How well do first-principles methods describe ilmenite FeTiO3 (R-3)?

Bulk modulus. Calculations give 202 GPa with PBEsol, 224 GPa with LDA, 187 GPa with PBE0, 186 GPa with HSE06, 151 GPa with RPBE, 191 GPa with rev-vdW-DF2, under hydrostatic pressure, 165 GPa with BLYP, under hydrostatic pressure, 185 GPa with r2SCAN+U, 196 GPa with LAK, 195 GPa with LAK, under hydrostatic pressure, 184 GPa with PBEsol, Reuss's bound at 300 K, on the crystal relaxed again in that, 200 GPa with r2SCAN, 150 GPa with PET-OMat, Reuss's bound at 300 K, on a structure that the potential relaxed and DFT didn't and 203 GPa with PBEsol, under hydrostatic pressure. Experiment gives 170 GPa (ilmenite, 298 K), 177 GPa (ilmenite, K' fixed at 4, high-pressure X-ray diffraction) and 181 GPa (powder, synchrotron X-ray diffraction in a multi-anvil press).